Computed values

Within DFT-r2SCAN, monoclinic ScPS₂ [C2/c, #15] is found to have an energy of formation of -1.01 eV/atom.
LuCoH6 [R-3m] was studied in DFT (LDA), where its lowest optical phonon at the zone centre (negative if imaginary) equals 71.61 cm⁻¹, its mean electronic relative permittivity equals 10.16, its long-wavelength refractive index (mean over directions) equals 3.188 and its birefringence (extraordinary less ordinary index) equals 0.165.
orthorhombic GaAlBSb₃ [Imm2, #44] was studied in PBEsol+D3(BJ)-ATM, where its bulk modulus equals 70 GPa.
Experiment gives Na2S (Fm-3m) a formation enthalpy of -365 kJ/mol (298 K, thermochemical tables). Within DFT (LDA), Na2S [P42/mnm] is found to have an energy of formation of -1.05 eV/atom.